Ar2 F6 I1 Na1 in Fm-3m, #225 by HSE → computed band gap 5.33 eV
O8 P2 Pb3 in C2, #5 by a Pourbaix diagram (r2SCAN+rVV10, with tabulated energies of ions and oxides) → maximum fraction of atoms other than O and H dissolved or released as gas at pH 5 to 9 and 0.6 to 1 V 0.0 %, volume of solid oxygen-containing products normalised to the starting compound's volume, at its greatest Pourbaix instability between pH 5 and 9 and between 0.6 and 1 V 0.0, largest thermodynamic driving force for aqueous decomposition ΔG_pbx from 0.6 to 1 V at pH 5 to 9 0.00 eV atom⁻¹, log10 of maximum solubility in mol/kg over pH 5 to 9 and 0.6 to 1 V -6.5
Ni15Al4Sb in P4/mmm by r²SCAN (remark: the magnetic order is undecided) → maximum local moment m_max 0.38 Bohr magnetons, net magnetization 0.00 T, absolute DOS spin polarization at EF 0.0 %, energy by which FM order is favored over the best competing order -1 meV per magnetic atom
O8 Pd3 Sr2 in R-3m, #166 by GGA-PBE → net spin moment 0.00 μB per atom
BiOF in Pnma by r2SCAN+rVV10 → mass per unit volume 9.49 g/cm³, E_hull (compound itself excluded from the hull) 14 meV per atom, cohesion energy 4.09 eV atom⁻¹; vs expt.: BiOF (zavaritskite, P4/nmm): density 9.21 g/cm³ (calculated from X-ray cell)
Ca1 H2 O2 in Pmn21, #31 by r2SCAN+D3 → formation energy -2.02 eV atom⁻¹; vs expt.: Ca1 H2 O2 (portlandite, P-3m1): formation enthalpy -235.8 kcal/mol (298 K)
Ag1 Ba1 F1 Te1 in P4/nmm, #129 by r2SCAN+rVV10 → mass per unit volume 6.65 g/cm³, E_hull (compound itself excluded from the hull) -57 meV per atom, cohesion energy 4.41 eV atom⁻¹
H4 Ni4 Rh1 in I4/m, #87 by r²SCAN (remark: the magnetic order is undecided) → net spin moment 0.18 μB per atom